Relaxed structures from a DFT study of W on Be's site in BeO (P63mc)

They can include metastable forms and reference structures, such as a clean host or a free molecule. Learned potentials proposed many of the starting structures, and made any amorphous part.

A periodic cell (Be111O112W, charge -4, atomic moments summing to 1.8 μB), relaxed in r2SCAN:
224
Lattice="-1.3454 11.6517 -4.3705 -9.4179 6.991 4.3705 9.4179 -2.3303 8.741" pbc="T T T"
O -1.345 8.534 -2.714
O -2.702 10.849 -2.692
O 0.002 10.863 -2.714
O -4.065 13.224 -2.631
Be -1.349 10.103 -2.182
Be -2.717 12.44 -2.11
O -1.352 5.407 -0.534
O -2.686 7.759 -0.53
O 0 7.751 -0.531
O -4.026 10.081 -0.536
O -1.339 10.088 -0.527
O 1.343 10.088 -0.531
O -5.401 12.427 -0.531
O -2.73 12.401 -0.457
O -6.723 14.756 -0.527
W -0.045 1.896 -0.145
Be 0.004 6.141 -0.005
Be -2.682 6.184 0.004
Be -4.037 8.546 0.004
Be -1.34 8.53 -0.002
Be 1.342 8.531 0.003
Be -2.699 10.864 0.026
Be 0.001 10.869 0.016
Be 2.685 10.874 0.008
Be -6.728 13.196 0.016
Be -4.056 13.201 0.031
Be -8.061 15.509 0.007
Be -5.386 15.543 0.018
Be -9.388 17.831 -0.013
Be -1.43 3.702 0.096
Be -5.39 10.88 0.051
O -7.642 11.201 1.317
O 4.033 8.534 1.646
O -6.733 8.557 1.592
O -5.222 10.933 1.635
O 2.663 10.882 1.64
O -9.408 13.203 1.634
Be -0.027 3.182 1.693
O -4.096 3.909 1.685
O -5.402 6.23 1.659
O -2.714 6.248 1.661
O -0.003 6.22 1.662
O 2.704 6.23 1.658
O -1.341 8.544 1.652
O 1.342 8.546 1.653
O -4.032 8.553 1.65
O -2.644 10.867 1.669
O 0.004 10.867 1.662
O -4.014 13.239 1.676
O -1.344 13.197 1.677
O -6.658 13.325 1.663
O -8.077 15.541 1.662
O -5.377 15.582 1.666
O -1.474 3.992 1.789
O 1.433 3.965 1.768
O -0.017 1.498 1.956
Be -7.997 12.447 2.132
Be 1.34 0.78 2.238
Be 2.687 3.116 2.197
Be 1.356 5.449 2.215
Be 4.033 5.425 2.188
Be -4.053 5.454 2.195
Be -1.369 5.473 2.227
Be -5.405 7.81 2.191
Be -2.703 7.782 2.183
Be 0.001 7.76 2.179
Be 2.698 7.766 2.188
Be -4.025 10.121 2.19
Be -1.334 10.096 2.189
Be 1.344 10.1 2.193
Be 4.018 10.094 2.228
Be -5.363 12.42 2.179
Be -2.685 12.432 2.181
Be -0.013 12.433 2.182
Be -9.414 14.738 2.19
Be -6.708 14.798 2.204
Be -4.035 14.777 2.192
Be -8.082 17.091 2.186
Be -2.718 3.127 2.252
Be -7.075 10.077 2.267
O -8.539 10.055 2.905
O -7.799 7.566 3.707
O 4.043 0.77 3.843
O 5.391 3.096 3.848
O -6.69 5.366 3.842
O -4.028 5.445 3.846
O 4.023 5.402 3.841
O 2.667 7.741 3.831
O 5.33 7.665 3.838
O -5.309 7.761 3.84
O -2.673 7.779 3.838
O -0.003 7.773 3.832
O 6.423 9.833 3.791
O 3.877 10.034 3.792
O -1.338 10.098 3.838
O 1.3 10.099 3.832
O -8.048 12.436 3.821
O -5.361 12.442 3.849
O -2.692 12.431 3.845
O -0.027 12.436 3.836
O -4.046 14.764 3.839
O 1.372 0.751 3.897
O -2.718 3.111 3.893
O 2.703 3.087 3.867
O -1.35 5.476 3.878
O 1.338 5.457 3.869
O -6.531 10.086 3.9
O -3.968 10.104 3.851
O -6.726 14.773 3.852
O -0.011 3.124 3.987
Be -0.011 1.586 4.345
Be 4.03 8.57 4.345
Be -8.068 10.785 4.299
Be 2.691 1.548 4.389
Be 5.385 1.544 4.386
Be -1.329 3.879 4.367
Be 1.316 3.868 4.353
Be 4.028 3.862 4.379
Be -5.379 6.22 4.361
Be -2.691 6.228 4.376
Be 0.001 6.221 4.381
Be 2.686 6.205 4.365
Be 5.358 6.172 4.378
Be -1.337 8.548 4.366
Be 1.347 8.547 4.354
Be 6.667 8.461 4.394
Be -6.707 8.554 4.379
Be -4.018 8.557 4.369
Be -5.316 10.88 4.382
Be -2.671 10.88 4.374
Be -0.011 10.882 4.359
Be 2.691 10.865 4.352
Be -6.728 13.188 4.369
Be -4.041 13.212 4.372
Be -1.362 13.216 4.367
Be 1.31 13.206 4.374
Be -5.383 15.539 4.383
O 6.672 -0.779 5.995
O 2.681 1.556 6.036
O 5.346 1.559 6.017
O -1.359 3.905 6.042
O 1.361 3.888 6.036
O 4.038 3.88 6.029
O 6.73 3.874 6.031
O -5.387 6.22 6.023
O -2.702 6.239 6.017
O 0.003 6.224 6.024
O 2.707 6.206 5.998
O 5.383 6.192 6.029
O -4.029 8.55 6.028
O 4.048 8.547 6.001
O -1.34 8.552 6.014
O 1.351 8.553 5.995
O -2.68 10.873 6.029
O -0.018 10.887 5.995
O 2.685 10.889 6.001
O -4.038 13.185 6.023
O -1.357 13.193 6.021
O 1.324 13.198 6.024
O -2.715 15.479 5.998
O -6.718 8.531 6.059
O -5.34 10.877 6.053
Be -0.004 3.112 6.525
Be -1.361 5.441 6.541
Be 1.362 5.432 6.532
Be 0.014 7.777 6.548
Be 2.719 7.765 6.515
Be 1.347 10.13 6.507
Be 4.032 10.106 6.543
Be -1.366 14.761 6.547
Be 4.021 0.778 6.566
Be 6.702 0.753 6.623
Be 2.687 3.109 6.558
Be 5.379 3.096 6.57
Be 8.099 3.061 6.575
Be 4.039 5.431 6.559
Be 6.731 5.421 6.565
Be -4.04 5.459 6.561
Be -5.386 7.774 6.562
Be -2.69 7.777 6.556
Be 5.376 7.764 6.566
Be -4.029 10.098 6.568
Be -1.341 10.104 6.551
Be -2.696 12.424 6.56
Be -0.012 12.431 6.556
Be 2.674 12.426 6.567
Be -4.042 14.743 6.565
O 2.736 7.743 8.11
O 1.331 10.173 8.097
O 3.955 0.784 8.208
O 6.493 0.846 8.213
O -0.012 3.11 8.192
O 2.684 3.107 8.206
O 5.346 3.134 8.22
O -4.05 5.442 8.203
O -1.381 5.434 8.156
O 1.367 5.425 8.15
O 4.039 5.437 8.201
O -2.693 7.768 8.188
O 0.019 7.782 8.175
O -1.344 10.101 8.19
O -2.694 12.404 8.214
O -0.01 12.426 8.206
O -1.35 14.727 8.206
Be 1.43 8.606 8.64
Be -1.355 3.892 8.744
Be 1.335 3.881 8.719
Be -2.701 6.215 8.745
Be 0.003 6.189 8.652
Be 2.691 6.242 8.716
Be -1.332 8.542 8.72
Be 0.01 10.867 8.726
Be -1.348 13.195 8.744
Be 5.277 1.576 8.773
Be 4.021 3.903 8.75
Be -2.684 10.858 8.756
Be 7.107 -0.535 8.866
O -0.035 6.029 10.186
O 1.343 3.826 10.349
O -1.414 8.557 10.321
Be 2.681 3.102 10.933
Be 1.357 5.405 10.862
Be -1.394 5.455 10.983
Be -0.416 7.475 10.954

A periodic cell (Be111O112W, charge -3, atomic moments summing to 0.8 μB), relaxed in r2SCAN with forces of up to 0.14 eV/Å left:
224
Lattice="-1.3454 11.6517 -4.3705 -9.4179 6.991 4.3705 9.4179 -2.3303 8.741" pbc="T T T"
O -1.345 8.527 -2.708
O -4.055 13.201 -2.726
O -2.732 10.79 -2.599
O 0.05 10.772 -2.604
Be -1.334 10.076 -2.128
Be -2.747 12.349 -2.093
O -0.069 3.41 -0.767
O -1.385 5.51 -0.543
O -2.704 7.785 -0.529
O 0 7.787 -0.527
O -4.071 10.072 -0.504
O -1.35 10.089 -0.477
O 1.377 10.077 -0.501
O -5.398 12.423 -0.532
O -6.706 14.732 -0.537
O -2.78 12.365 -0.413
Be -1.365 3.944 -0.063
Be -2.706 6.243 0.004
Be 0.022 6.217 -0.008
Be -4.052 8.54 0.019
Be -1.345 8.544 0.015
Be 1.358 8.541 0.006
Be -2.717 10.843 0.048
Be -5.388 10.875 0.01
Be 0.021 10.869 0.016
Be -6.73 13.203 0.006
Be -4.059 13.196 0.036
Be -8.058 15.566 -0.007
W -0.011 1.573 0.384
O -4.034 3.884 1.648
O -1.345 3.913 1.645
O -5.379 6.213 1.637
O -6.688 8.572 1.576
O 4.039 8.567 1.647
O -8.048 10.891 1.592
O -9.42 13.2 1.648
O -1.35 13.206 1.649
O -5.378 15.531 1.647
O -2.696 6.229 1.654
O 0.003 6.235 1.661
O 2.712 6.25 1.665
O -4.025 8.55 1.654
O -1.342 8.544 1.665
O 1.349 8.549 1.663
O -5.37 10.885 1.651
O -2.692 10.859 1.691
O -0.001 10.864 1.679
O 2.68 10.884 1.656
O -6.721 13.198 1.653
O -4.051 13.215 1.679
O -8.051 15.502 1.66
O 1.398 3.977 1.77
Be 1.398 0.751 2.108
Be -2.678 3.104 2.183
Be 2.715 3.119 2.24
Be -4.044 5.444 2.196
Be 4.044 5.448 2.193
Be -1.347 5.46 2.183
Be 1.373 5.491 2.21
Be -5.387 7.768 2.235
Be -2.697 7.775 2.199
Be 0.002 7.776 2.19
Be 2.707 7.787 2.194
Be -6.724 10.094 2.186
Be -4.043 10.092 2.206
Be -1.346 10.096 2.2
Be 1.342 10.103 2.192
Be 4.029 10.112 2.18
Be -8.069 12.416 2.227
Be -5.387 12.425 2.205
Be -2.689 12.433 2.177
Be -0.009 12.434 2.17
Be -6.722 14.744 2.189
Be -9.41 14.757 2.186
Be -4.047 14.762 2.195
Be -8.039 17.055 2.195
O -0.083 1.62 2.313
Be 0.045 3.217 2.294
O -7.882 7.669 3.549
O -2.672 3.097 3.842
O 5.385 3.111 3.836
O -6.628 5.372 3.811
O -3.991 5.413 3.833
O 4.026 5.426 3.844
O -1.339 5.461 3.839
O -5.273 7.717 3.813
O 5.298 7.716 3.822
O -2.659 7.778 3.84
O 0.003 7.784 3.842
O 2.675 7.785 3.842
O -6.697 10.137 3.806
O -4.033 10.102 3.848
O -1.347 10.106 3.848
O 1.326 10.108 3.842
O 3.963 10.112 3.829
O -5.375 12.436 3.848
O -2.693 12.433 3.837
O -0.007 12.435 3.834
O -8.06 12.498 3.843
O -6.709 14.77 3.842
O -4.04 14.76 3.832
O 1.406 0.742 3.928
O 4.071 0.767 3.863
O 2.701 3.115 3.889
O 1.358 5.487 3.872
O 0.014 3.225 3.964
Be 0.005 1.55 4.268
Be -5.403 6.228 4.347
Be 5.334 10.87 4.309
Be 4.046 -0.779 4.374
Be 2.704 1.54 4.384
Be 5.386 1.559 4.366
Be -4.03 3.881 4.361
Be -1.349 3.914 4.403
Be 1.368 3.927 4.416
Be 4.04 3.889 4.381
Be -2.692 6.225 4.36
Be 0.004 6.232 4.375
Be 2.704 6.237 4.376
Be 5.379 6.242 4.364
Be -4.06 8.526 4.364
Be 4.058 8.54 4.358
Be -1.343 8.554 4.37
Be 1.346 8.556 4.369
Be -5.397 10.866 4.375
Be -2.702 10.879 4.37
Be -0.009 10.888 4.37
Be 2.668 10.883 4.372
Be -6.738 13.202 4.375
Be -4.04 13.208 4.378
Be -1.351 13.208 4.369
Be 1.339 13.209 4.377
Be -5.375 15.541 4.375
Be -2.689 15.524 4.35
Be -8.395 6.524 4.532
Be -7.161 8.697 4.532
Be 7 8.799 4.505
Be -8.139 10.611 4.466
O 2.697 1.56 6.045
O 5.367 1.571 6.015
O -1.363 3.899 6.043
O 4.039 3.885 6.028
O 6.716 3.894 6.014
O -5.36 6.204 6.033
O -2.685 6.221 6.014
O -0.001 6.224 6.023
O 2.698 6.225 6.027
O 5.368 6.194 6.027
O 4.029 8.547 6.024
O -4.003 8.552 6.024
O -1.334 8.556 6.017
O 1.343 8.555 6.016
O -5.365 10.891 6.034
O -2.689 10.883 6.02
O -0.002 10.881 6.018
O 2.681 10.876 6.02
O -4.031 13.206 6.02
O -1.343 13.197 6.013
O 1.346 13.193 6.013
O -2.688 15.514 5.962
O 1.362 3.903 6.055
O -6.614 8.564 6.133
Be 6.717 0.792 6.52
Be -0.002 3.1 6.533
Be 8.065 3.123 6.545
Be -4.038 5.435 6.54
Be -2.685 7.778 6.535
Be 0.002 7.78 6.547
Be 2.695 7.781 6.545
Be -4.035 10.1 6.55
Be -1.347 10.115 6.546
Be 4.031 0.784 6.56
Be 2.699 3.107 6.563
Be 5.38 3.116 6.558
Be -1.351 5.446 6.554
Be 4.04 5.432 6.555
Be 6.724 5.445 6.555
Be 1.351 5.45 6.56
Be 5.357 7.732 6.573
Be -5.339 7.759 6.559
Be 1.341 10.111 6.553
Be 4.027 10.097 6.553
Be -2.689 12.442 6.56
Be 0.003 12.441 6.563
Be 2.689 12.433 6.561
Be -4.023 14.77 6.599
Be -1.339 14.769 6.559
O 7.786 -1.639 7.973
O 4.027 0.786 8.21
O 6.695 0.804 8.174
O -0.004 3.1 8.177
O 2.696 3.102 8.197
O 5.373 3.119 8.206
O -4.03 5.434 8.19
O -1.349 5.444 8.188
O 1.345 5.446 8.192
O 4.035 5.429 8.194
O -2.689 7.78 8.173
O -0.002 7.783 8.182
O 2.689 7.779 8.179
O -1.347 10.116 8.186
O 1.34 10.108 8.193
O -2.694 12.428 8.206
O 0.005 12.426 8.208
O -1.354 14.726 8.18
Be 5.374 1.565 8.739
Be 1.343 3.867 8.714
Be -2.704 6.229 8.703
Be -0.005 6.226 8.717
Be 2.706 6.228 8.717
Be -1.359 8.566 8.702
Be 1.356 8.559 8.72
Be -2.694 10.891 8.735
Be 0.001 10.888 8.741
Be -1.341 13.233 8.74
Be 4.027 3.887 8.753
O 1.344 3.847 10.316
O -0.017 6.232 10.335
O -2.737 6.252 10.315
O -1.392 8.579 10.314
Be -1.395 5.427 10.826
Be 1.383 5.422 10.791
Be -0.013 7.824 10.826
Be 2.687 3.115 10.972

A periodic cell (Be111O112W, charge -1, atomic moments summing to 0.9 μB), relaxed in r2SCAN with forces of up to 0.23 eV/Å left:
224
Lattice="-1.3454 11.6517 -4.3705 -9.4179 6.991 4.3705 9.4179 -2.3303 8.741" pbc="T T T"
O -1.347 8.546 -2.723
O -2.689 10.869 -2.724
O 0 10.867 -2.725
O -4.036 13.206 -2.726
Be -1.346 10.107 -2.192
Be -2.665 12.457 -2.213
O 0.003 3.78 -0.477
O -1.427 5.596 -0.525
O -2.712 7.822 -0.534
O 0.001 7.817 -0.532
O -4.045 10.111 -0.536
O -1.348 10.117 -0.537
O 1.35 10.115 -0.538
O -5.377 12.423 -0.538
O -2.695 12.433 -0.535
O -6.704 14.735 -0.539
Be -2.737 6.291 0.011
Be 0.002 6.269 0.002
Be -4.05 8.569 -0.001
Be -1.351 8.574 -0.002
Be 1.355 8.57 -0.001
Be -5.388 10.877 0.004
Be -2.695 10.89 -0.008
Be 0.001 10.888 -0.008
Be -6.713 13.198 -0.005
Be -4.031 13.204 -0.007
Be -8.046 15.492 0.002
Be -9.376 17.755 -0.003
Be -1.426 4.064 0.075
O -6.706 8.543 1.614
O -4.035 8.558 1.648
O -8.051 10.95 1.637
O -2.692 10.876 1.647
O 0.001 10.875 1.648
O 2.689 10.877 1.643
O -6.7 13.234 1.642
O -4.03 13.205 1.645
O -1.341 13.201 1.639
O -5.37 15.546 1.643
O 0.004 1.621 1.745
O -4.038 3.886 1.651
O -1.375 3.941 1.696
O 1.38 3.938 1.697
O -5.381 6.208 1.651
O -2.706 6.246 1.665
O 0.002 6.237 1.66
O 2.712 6.238 1.666
O 4.044 8.545 1.652
O -1.346 8.556 1.652
O 1.351 8.554 1.652
O -5.389 10.877 1.653
O -9.415 13.229 1.663
O -8.062 15.533 1.657
Be 1.326 0.802 2.157
Be -2.689 3.109 2.187
Be 0.002 3.141 2.195
Be 2.694 3.104 2.187
Be -4.036 5.441 2.188
Be 4.037 5.425 2.189
Be -1.353 5.477 2.211
Be 1.356 5.475 2.211
Be -5.375 7.77 2.184
Be -2.695 7.789 2.194
Be 0.003 7.785 2.188
Be 2.699 7.782 2.193
Be -6.777 10.089 2.195
Be -4.046 10.106 2.183
Be -1.346 10.105 2.182
Be 1.348 10.104 2.183
Be 4.036 10.102 2.185
Be -5.376 12.429 2.182
Be -2.687 12.429 2.174
Be 0.004 12.427 2.174
Be -8.038 12.491 2.197
Be -9.415 14.779 2.19
Be -6.708 14.779 2.186
Be -4.033 14.758 2.177
Be -8.071 17.096 2.181
O -7.808 7.489 3.717
O 6.475 9.821 3.718
O 1.354 0.778 3.836
O 4.045 0.779 3.833
O -2.684 3.108 3.839
O 2.693 3.098 3.839
O 5.384 3.099 3.836
O -6.671 5.341 3.833
O -4.017 5.433 3.836
O 4.021 5.408 3.839
O 5.333 7.672 3.832
O -5.331 7.765 3.832
O -2.677 7.779 3.843
O 0.002 7.777 3.841
O 2.681 7.767 3.841
O -6.728 10.121 3.843
O -4.032 10.101 3.835
O -1.344 10.099 3.835
O 1.337 10.097 3.835
O 3.995 10.095 3.831
O -5.367 12.437 3.834
O -2.685 12.421 3.827
O 0.006 12.42 3.826
O -7.988 12.587 3.845
O -4.039 14.749 3.819
O -6.7 14.81 3.837
O 0.003 3.135 3.857
O -1.341 5.458 3.854
O 1.345 5.452 3.854
W -9.41 8.79 3.862
Be 0.003 1.561 4.348
Be -2.688 15.505 4.348
Be 4.042 -0.769 4.364
Be 2.692 1.547 4.365
Be 5.392 1.549 4.376
Be -4.026 3.881 4.366
Be -1.341 3.894 4.372
Be 1.35 3.889 4.372
Be 4.033 3.867 4.371
Be -5.371 6.201 4.36
Be -2.687 6.225 4.376
Be 0.004 6.227 4.386
Be 2.692 6.214 4.376
Be 5.363 6.17 4.372
Be 6.692 8.433 4.368
Be -6.724 8.508 4.362
Be -4.025 8.546 4.372
Be -1.339 8.549 4.378
Be 1.345 8.546 4.377
Be 4.034 8.533 4.363
Be 5.391 10.841 4.362
Be -5.371 10.877 4.369
Be -2.688 10.871 4.366
Be 0.001 10.871 4.367
Be 2.686 10.868 4.368
Be -7.986 11.057 4.446
Be -4.027 13.197 4.362
Be -1.339 13.191 4.358
Be 1.353 13.191 4.361
Be -6.676 13.278 4.382
Be -5.362 15.556 4.369
O 6.712 -0.777 5.985
O 2.697 1.548 6.016
O 5.394 1.552 6.024
O -1.344 3.885 6.018
O 1.353 3.88 6.018
O 4.036 3.879 6.019
O 6.707 3.91 6.014
O -5.379 6.215 6.015
O -2.688 6.221 6.022
O 0.004 6.214 6.031
O 2.694 6.214 6.023
O 5.373 6.21 6.023
O -6.722 8.543 6.014
O -4.031 8.543 6.024
O -1.338 8.539 6.029
O 1.346 8.538 6.029
O 4.039 8.543 6.017
O -5.376 10.868 6.021
O -2.687 10.857 6.017
O 0.006 10.858 6.016
O 2.694 10.863 6.019
O -4.039 13.167 6.01
O -1.34 13.159 6.006
O 1.36 13.163 6.008
O -2.715 15.424 5.97
Be 4.05 0.777 6.55
Be 0.004 3.1 6.539
Be 2.697 3.099 6.548
Be -4.032 5.444 6.549
Be -5.382 7.768 6.55
Be 4.045 10.094 6.549
Be -2.689 12.406 6.548
Be -1.341 14.717 6.525
Be 6.783 0.767 6.567
Be 5.381 3.105 6.556
Be 8.046 3.169 6.569
Be -1.345 5.435 6.557
Be 1.35 5.431 6.558
Be 4.036 5.433 6.556
Be 6.717 5.456 6.556
Be -2.687 7.77 6.56
Be 0.004 7.758 6.579
Be 2.696 7.768 6.556
Be 5.382 7.772 6.553
Be -4.034 10.09 6.556
Be -1.339 10.091 6.558
Be 1.351 10.091 6.559
Be 0.008 12.405 6.551
Be 2.702 12.41 6.552
Be -4.045 14.711 6.553
O 4.041 0.771 8.2
O 6.732 0.802 8.214
O 0.005 3.086 8.18
O 2.704 3.088 8.189
O 5.371 3.119 8.21
O -4.031 5.447 8.196
O -1.354 5.419 8.191
O 1.359 5.416 8.192
O 4.038 5.436 8.201
O 0.003 7.748 8.236
O -2.681 7.771 8.204
O 2.69 7.768 8.202
O -1.339 10.098 8.204
O 1.349 10.096 8.205
O -2.693 12.405 8.199
O 0.01 12.405 8.205
O -1.342 14.704 8.185
Be 5.376 1.556 8.739
Be 1.354 3.849 8.718
Be 4.029 3.882 8.739
Be -2.687 6.218 8.726
Be 2.693 6.212 8.726
Be -2.691 10.867 8.738
Be 0.006 10.867 8.747
Be -1.343 13.176 8.732
Be 0.003 6.166 8.775
Be -1.337 8.547 8.752
Be 1.345 8.545 8.751
O 1.38 3.771 10.34
O 0.005 5.922 10.35
O -1.362 8.621 10.378
Be 2.709 3.055 10.923
Be -1.411 5.336 10.858
Be 1.42 5.333 10.857
Be 0.002 8.063 11.072

A periodic cell (Be111O112W, charge +1, atomic moments summing to 0.9 μB), relaxed in r2SCAN with forces of up to 0.29 eV/Å left:
224
Lattice="-1.3454 11.6517 -4.3705 -9.4179 6.991 4.3705 9.4179 -2.3303 8.741" pbc="T T T"
O -1.347 8.548 -2.725
O -2.705 10.866 -2.722
O 0.007 10.868 -2.72
O -4.05 13.199 -2.721
Be -1.346 10.095 -2.178
Be -2.713 12.415 -2.142
O 0.027 3.455 -0.611
O -1.373 5.504 -0.536
O -2.697 7.788 -0.537
O -0.001 7.79 -0.536
O -4.041 10.1 -0.532
O -1.349 10.107 -0.536
O 1.344 10.103 -0.534
O -5.382 12.423 -0.533
O -2.702 12.421 -0.516
O -6.712 14.744 -0.537
W -0.072 1.515 -0.309
Be -1.387 4.003 0.028
Be -2.708 6.251 0.005
Be 0.003 6.254 0.001
Be -4.036 8.552 -0.001
Be -1.347 8.558 0.002
Be 1.348 8.556 0.002
Be -5.38 10.876 0.003
Be -2.694 10.872 0.013
Be -0.002 10.874 0.012
Be -6.721 13.202 -0.002
Be -4.039 13.203 0.012
Be -1.345 13.204 0.008
Be -8.05 15.503 0.002
Be -9.338 17.77 0.026
O -4.032 3.881 1.647
O -4.021 8.55 1.648
O -6.694 8.553 1.627
O -8.048 10.899 1.627
O 2.671 10.877 1.647
O -6.716 13.215 1.647
O -5.378 15.537 1.647
O -1.346 3.895 1.653
O 1.348 3.891 1.654
O -5.377 6.211 1.653
O -2.691 6.221 1.655
O 0 6.219 1.652
O 2.693 6.217 1.656
O -1.342 8.547 1.652
O 1.342 8.546 1.652
O 4.03 8.543 1.654
O -5.377 10.878 1.655
O -2.69 10.874 1.657
O -0.008 10.874 1.656
O -9.419 13.211 1.652
O -4.035 13.207 1.655
O -1.347 13.204 1.653
O -8.067 15.532 1.652
O -0.001 1.553 1.776
Be 1.359 0.764 2.218
Be -2.692 3.109 2.194
Be -0.003 3.125 2.221
Be 2.693 3.106 2.197
Be -4.027 5.436 2.187
Be 4.028 5.426 2.188
Be -1.345 5.454 2.198
Be 1.345 5.45 2.198
Be -5.342 7.766 2.179
Be -2.679 7.774 2.19
Be 0 7.773 2.19
Be 2.679 7.766 2.19
Be -6.714 10.106 2.174
Be -4.029 10.101 2.188
Be -1.348 10.098 2.192
Be 1.329 10.097 2.189
Be 3.989 10.094 2.176
Be -5.376 12.433 2.187
Be -2.69 12.428 2.188
Be -0.004 12.427 2.189
Be -8.055 12.464 2.179
Be -9.415 14.768 2.186
Be -6.718 14.766 2.187
Be -4.039 14.758 2.185
Be -8.059 17.082 2.194
O 6.383 9.9 3.742
O 4.038 0.777 3.84
O -2.682 3.101 3.837
O 2.682 3.098 3.841
O 5.378 3.105 3.839
O -6.684 5.381 3.833
O -4.016 5.428 3.836
O -1.34 5.437 3.842
O 1.338 5.433 3.842
O 4.017 5.411 3.838
O -7.759 7.617 3.759
O 5.326 7.694 3.832
O -5.301 7.761 3.834
O -2.667 7.766 3.841
O -0.002 7.762 3.841
O 2.668 7.754 3.84
O -6.737 10.092 3.839
O -4.033 10.1 3.84
O -1.353 10.096 3.842
O 1.316 10.095 3.84
O 3.946 10.088 3.833
O -5.381 12.429 3.838
O -2.69 12.428 3.84
O -0.003 12.428 3.84
O -8.039 12.502 3.834
O -6.717 14.78 3.838
O -4.041 14.756 3.833
O 1.353 0.77 3.853
O 0 3.117 3.858
Be -2.694 15.512 4.346
Be 4.03 -0.774 4.369
Be 2.691 1.549 4.382
Be 5.378 1.556 4.371
Be -4.026 3.877 4.37
Be -1.344 3.887 4.384
Be 1.345 3.884 4.385
Be 4.026 3.869 4.374
Be -5.347 6.198 4.37
Be -2.678 6.213 4.375
Be -0.001 6.214 4.38
Be 2.678 6.202 4.375
Be 5.352 6.168 4.374
Be 6.638 8.403 4.399
Be -6.584 8.541 4.398
Be -3.991 8.546 4.375
Be -1.336 8.544 4.376
Be 1.33 8.54 4.375
Be 3.994 8.521 4.371
Be -5.367 10.881 4.373
Be -2.69 10.876 4.373
Be -0.016 10.874 4.373
Be 2.637 10.872 4.375
Be 5.215 10.869 4.4
Be -8.003 11.001 4.399
Be -6.704 13.243 4.375
Be -4.035 13.2 4.366
Be -1.346 13.2 4.369
Be 1.342 13.201 4.367
Be -5.38 15.544 4.367
O 6.687 -0.769 5.992
O 2.688 1.553 6.028
O 5.379 1.554 6.027
O -1.347 3.887 6.033
O 1.346 3.885 6.034
O 4.032 3.877 6.023
O 6.717 3.894 6.017
O -5.377 6.214 6.019
O -2.687 6.215 6.029
O 0 6.213 6.037
O 2.686 6.209 6.029
O 5.372 6.207 6.023
O -6.719 8.541 6.023
O -4.029 8.545 6.025
O -1.341 8.544 6.03
O 1.34 8.542 6.029
O 4.03 8.54 6.018
O -5.385 10.868 6.02
O -2.693 10.872 6.024
O -0.005 10.875 6.024
O 2.681 10.87 6.024
O -4.045 13.186 6.017
O -1.347 13.203 6.027
O 1.35 13.191 6.017
O -2.706 15.498 5.991
Be 6.719 0.781 6.543
Be -4.065 14.721 6.545
Be -1.347 14.75 6.542
Be 4.028 0.777 6.557
Be 0 3.102 6.553
Be 2.691 3.103 6.559
Be 5.377 3.11 6.556
Be 8.057 3.142 6.55
Be -4.034 5.435 6.552
Be -1.345 5.438 6.559
Be 1.344 5.435 6.561
Be 4.032 5.428 6.557
Be 6.719 5.444 6.556
Be -5.368 7.763 6.566
Be -2.688 7.771 6.554
Be -0.001 7.767 6.56
Be 2.686 7.764 6.553
Be 5.363 7.755 6.567
Be -4.035 10.096 6.559
Be -1.347 10.1 6.554
Be 1.336 10.098 6.557
Be 4.017 10.088 6.567
Be -2.694 12.421 6.554
Be 0 12.423 6.555
Be 2.694 12.419 6.556
O 4.036 0.775 8.21
O 6.754 0.758 8.21
O 0 3.101 8.202
O 2.693 3.104 8.207
O 5.383 3.107 8.21
O -4.04 5.441 8.2
O -1.34 5.441 8.231
O 1.338 5.44 8.231
O 4.038 5.434 8.205
O -2.693 7.772 8.201
O 0 7.759 8.23
O 2.694 7.769 8.2
O -1.348 10.102 8.205
O 1.344 10.101 8.205
O -2.694 12.427 8.207
O -0.001 12.429 8.209
O -1.35 14.791 8.209
Be 5.37 1.562 8.744
Be 1.347 3.866 8.724
Be 4.036 3.883 8.739
Be -2.712 6.225 8.717
Be 0 6.214 8.734
Be 2.707 6.221 8.724
Be -1.358 8.556 8.724
Be 1.359 8.555 8.724
Be -2.696 10.874 8.738
Be -0.002 10.874 8.738
Be -1.346 13.191 8.742
O 1.354 3.853 10.372
O -1.367 8.568 10.372
O -0.004 6.211 10.514
Be -1.471 5.366 10.812
Be 2.712 3.076 10.92
Be 1.46 5.37 10.857
Be -0.001 7.902 10.858
